Computed values

Compound	Space group	Functional	Result	measured
gadolinium orthoferrite (GdFeO₃)	-	PBE0	spin magnetic moment μS on the gadolinium atom 6.87 μB; spin magnetic moment μS on the iron atom 3.98 μB	-
GdAs	Fm-3m	rVV10	spin magnetic moment μS on the gadolinium atom 6.94 μB	-
C15 GdRh₂	-	rVV10	spin magnetic moment μS on the gadolinium atom 6.99 μB	-
Gd2O3	Ia-3	vdW-DF2	spin magnetic moment μS on the gadolinium atom 6.81 μB	-
cubic GdPt₂	Fd3̄m, no. 227	vdW-DF-cx	spin magnetic moment μS on the gadolinium atom 6.93 μB	-
GdIr2	Fd-3m	r2SCAN	spin magnetic moment μS on the gadolinium atom 7.11 μB	-
orthorhombic GdScO₃	Pnma, no. 62	rVV10	spin magnetic moment μS on the gadolinium atom 6.78 μB	-
GdCd4O(BO3)3	Cm	r2SCANh	spin magnetic moment μS on the gadolinium atom 6.86 μB	-
GdSi	Pnma	PBEsol	spin magnetic moment μS on the gadolinium atom 7.03 μB	-
orthorhombic CsGdCdSe₃	Cmcm, no. 63	rev-vdW-DF2	spin magnetic moment μS on the gadolinium atom 6.88 μB	-
hexagonal Gd₅Si₃	P6₃/mcm, no. 193	revPBE	spin magnetic moment μS on the gadolinium atom 7.19 μB	-
cubic GdN	Fm3̄m, no. 225	r2SCAN	spin magnetic moment μS on the gadolinium atom 6.93 μB	GdN (Fm-3m): ordered moment = 7 μB (film, 79.4 nm, for Gd, SQUID saturation magnetisation)
huntite-type GdFe₃(BO₃)₄	-	AM05	spin magnetic moment μS on the gadolinium atom 6.81 μB; spin magnetic moment μS on the iron atom 3.74 μB	-
orthorhombic GdMnO₃	-	revPBE+D3	spin magnetic moment μS on the gadolinium atom 6.77 μB; spin magnetic moment μS on the manganese atom 3.25 μB	-
Ba2GdInTe5	Cmc21	rev-vdW-DF2	spin magnetic moment μS on the gadolinium atom 6.90 μB	-
tetragonal Gd₂CuO₄	I4/mmm, no. 139	revPBE+D3	spin magnetic moment μS on the gadolinium atom 6.78 μB; spin magnetic moment μS on the copper atom 0.00 μB	-
tetragonal GdRh₂Si₂	I4/mmm, no. 139	r2SCANh	spin magnetic moment μS on the gadolinium atom 7.18 μB	-
C14 GdRu₂	-	HSE06	spin magnetic moment μS on the gadolinium atom 7.23 μB; spin magnetic moment μS on the ruthenium atom 0.88 μB	-
orthorhombic GdPt	Pnma, no. 62	r2SCAN	spin magnetic moment μS on the gadolinium atom 7.07 μB	-
orthorhombic GdNi	Cmcm, no. 63	PBE	spin magnetic moment μS on the gadolinium atom 6.98 μB; spin magnetic moment μS on the nickel atom 0.04 μB	ordered moment = 0.11 μB (orthorhombic CrB type, for Ni, 25 K, Ni L2)
cubic GdPd₃	Pm3̄m, no. 221	vdW-DF2	spin magnetic moment μS on the gadolinium atom 6.94 μB	-
orthorhombic GdPd	Cmcm, no. 63	BLYP	spin magnetic moment μS on the gadolinium atom 6.94 μB	-
GdAlO3 perovskite	Pnma	PBE+D3	spin magnetic moment μS on the gadolinium atom 6.80 μB	ordered moment = 6.1 μB (for Gd, below 0.83 of the Néel temperature, neutron diffraction)
tetragonal GdC₂	I4/mmm, no. 139	PBEsol	spin magnetic moment μS on the gadolinium atom 6.81 μB	-
orthorhombic Gd₄GaSbS₉	Aea2, no. 41	vdW-DF3-opt2	spin magnetic moment μS on the gadolinium atom 6.88 μB	-